{"compound": "ordered CdS0.5Se0.5", "space_group": "P3m1", "system": "under +3.38% shear between [11-20] and [1-100]", "method": "r2SCAN meta-GGA", "theoretical band gap [eV]": 1.09}
{"compound": "ErOF", "space_group": "R-3m", "method": "r2SCAN+D3(BJ)", "volume per atom [Å^3/atom]": 12.8}
{"compound": "B20 CoGe", "space_group": "P213", "method": "rVV10", "theoretical band gap [eV]": 0.00, "measured": "band gap = 0 eV (metallic, no gap)"}
{"compound": "Ag3Al6Au5", "space_group": "Amm2", "system": "P = 7.5 GPa", "method": "MVS", "remark": "doubtful", "density of electronic states g(E) within roughly 0.4 eV on either side of the Fermi level [states/eV per atom]": 0.177}
{"compound": "Bi2S3", "space_group": "P21/m", "system": "on the lattice of Bi2Se3", "method": "r2SCAN meta-GGA", "remark": "doubtful", "electron effective mass m* [m₀]": 0.26, "measured": "Bi2S3 (Pnma): electron mass = 0.76 m_e (polycrystal, 3.4e+19 carriers per cm³, 295 K)"}
{"compound": "ordered In1.5Al0.5NP", "space_group": "Pmm2", "method": "DFT (PBEsol)", "volume per atom [Å^3/atom]": 18.5}
{"compound": "Ga2NbV2", "space_group": "P4/mbm", "system": "under uniaxial strain of -2.4% in the [110] direction, other dimensions fixed", "method": "r2SCAN+SOC", "density of electronic states g(E) within roughly 0.2 eV on either side of the Fermi level [states/eV per atom]": 0.459}
{"compound": "Co2Fe4Pd", "space_group": "I4mm", "method": "HSE06 hybrid DFT", "density of electronic states g(E) within roughly 0.2 eV on either side of the Fermi level [states/eV per atom]": 0.315, "degree of spin polarisation around EF [%]": -34.79, "largest on-site spin moment [μB]": 3.343}